DFT-PBEsol run on rhombohedral Al1 Ga1 N2 (R-3m), (0001) biaxial strain, ε∥ = +2%, ε⊥ = 0 (remark: without LO-TO splitting) finished: maximum zone-center phonon frequency (no LO-TO splitting) = 649 cm^-1
DFT-PBE run on trigonal Cr5 Ge1 In3 (P-3c1) finished: magnetization M = 0.00 μ_B/atom
PBE+U run on HfTi2VO8 (Pmmm) finished: magnetization M = 0.08 μ_B/atom
LAK run on tetragonal Al2 Ba1 O6 Pb1 (P4/mmm), at a pressure of 1.5 GPa finished: electronic density of states near the Fermi level (within about 0.2 eV) = 0.443 states/eV per atom
MS2 run on WS₂ (tungsten disulfide), ultrathin sheet finished: electron affinity χ = 3.93 eV
DFT-PBE run on CaF2 (Fm-3m), +1% biaxial strain in the (001) plane finished: harmonic mean of the directional hole effective masses = 2.012 m₀, strain energy = 1.173 meV per atom, ⟨σ∥⟩ (tension positive) = 1.678 GPa
GFN1-xTB (tight binding) run on MoSSe (P3m1) (remark: doubtful: it relaxed to a cell whose proportions differ from the given one's by over 8%) finished: volume per atom = 19.0 Å^3/atom
DFT (LDA) run on trigonal Mo1 Re1 S2 Te2 (P3m1) finished: electronic density of states near the Fermi level (within about 0.4 eV) = 0.443 states/eV per atom
DFT-PBEsol run on tetragonal NbAs (niobium arsenide) (I4₁md) finished: volume per atom = 17.3 Å^3/atom [experiment: volume 17.39 Å³/atom (diffraction)]
DFT-HSE06 run on tetragonal La1 Li1 O4 Ti1 (P4/nmm), under biaxial strain of -1.5% in the (001) plane finished: computed minimum direct band gap = 4.077 eV
MACE-MPA-0 (machine-learned potential) run on tetragonal Cu1 Ga1 S6 Ti2 (P4/mmm) finished: volume per atom = 20.3 Å^3/atom
DFT-r2SCAN run on monoclinic Cd1 Mn1 S1 Se1 (Cm) finished: largest on-site spin moment = 4.303 μ_B